Simulation summary

According to r²SCAN, NaSbTe₂ (Fd-3m) has an ε_elec from r2SCAN of 13.98. According to r²SCAN, Ba₅Nb₄O₁₅ (P-3m1) has an ε_elec from r2SCAN of 4.64. At the r²SCAN level, BeGeN₂ (Pna2₁) shows an ε_elec from r2SCAN of 4.92. At the r²SCAN level, KIn₄(PF₆)₄Br (I4) shows an ε_elec from r2SCAN of 2.54. At the r²SCAN level, GaGeAsS (P-6m2) shows an ε_elec from r2SCAN of 8.46. At the r²SCAN level, sodium trisulfide (Cmc2₁) shows an ε_elec from r2SCAN of 4.96. At the r²SCAN level, GaN (R3m) shows an ε_elec from r2SCAN of 5.48. When GaN (wurtzite, P63mc) is measured, the electronic permittivity is 5.35 (high-frequency). According to r²SCAN, CaNiCo₂O₆ (R-3) has an ε_elec from r2SCAN of 7.33. At the r²SCAN level, ZnBeSe₂ (I-42d) shows an ε_elec from r2SCAN of 6.00. At the r²SCAN level, InSnTaO₆ (P321) shows an ε_elec from r2SCAN of 4.49. According to r²SCAN, Co2Sn3Te3 (R-3) has an ε_elec from r2SCAN of 25.02. According to r²SCAN, MgTiSb₂O₈ (Cmmm) has an ε_elec from r2SCAN of 4.44. According to r²SCAN, La₅GaTi₄O₁₇ (Pnnm) has an ε_elec from r2SCAN of 5.16. According to r²SCAN, Al₃AsSe₃ (R3m) has an ε_elec from r2SCAN of 6.54. According to r²SCAN, filled skutterudite CeFe₄P₁₂ has an ε_elec from r2SCAN of 22.56. Experiment gives it an electronic permittivity of 31 (filled skutterudite, cubic, single crystal, infrared reflectance with Kramers-Kronig analysis). According to r²SCAN, PaO₂Br (Cmcm) has an ε_elec from r2SCAN of 4.33. According to r²SCAN, ordered Ge₀.₅Si₀.₅S₂ (I-4) has an ε_elec from r2SCAN of 5.15. According to r²SCAN, CaGa2AlON3 (P63mc) has an ε_elec from r2SCAN of 4.72. At the r²SCAN level, sodium tantalum oxide (R-3c) shows an ε_elec from r2SCAN of 4.71. According to r²SCAN, ordered HgGa₂Ge₀.₅Si₀.₅P₄ (Pm) has an ε_elec from r2SCAN of 10.66. At the r²SCAN level, chalcopyrite magnesium silicon arsenide shows an ε_elec from r2SCAN of 8.66. At the r²SCAN level, AgZn2GaSe4 (I-4) shows an ε_elec from r2SCAN of 7.19. At the r²SCAN level, CaPdO3 (Cmcm) shows an ε_elec from r2SCAN of 8.13. At the r²SCAN level, Zn₃AsI₃ (Pmm2) shows an ε_elec from r2SCAN of 5.68. At the r²SCAN level, Zn₂Ga₁₀SiAs₂Te₁₃ (P1) shows an ε_elec from r2SCAN of 8.86. At the r²SCAN level, ZnHfN₂ (P3m1) shows an ε_elec from r2SCAN of 7.47. At the r²SCAN level, V2O5 (P4/n) shows an ε_elec from r2SCAN of 5.37. When V2O5 (Pmmn) is measured, the electronic permittivity is 4. According to r²SCAN, LiAg₂SbSeS₃ (Pc) has an ε_elec from r2SCAN of 6.46. According to r²SCAN, Cu2Ga3AsSe2S2 (I-4m2) has an ε_elec from r2SCAN of 9.59. According to r²SCAN, PbAs₂O₆ (P-31m) has an ε_elec from r2SCAN of 4.12. At the r²SCAN level, BeGaAsTe (P3m1) shows an ε_elec from r2SCAN of 8.92. According to r²SCAN, ZrSn₂O₆ (P4₂/mnm) has an ε_elec from r2SCAN of 4.25.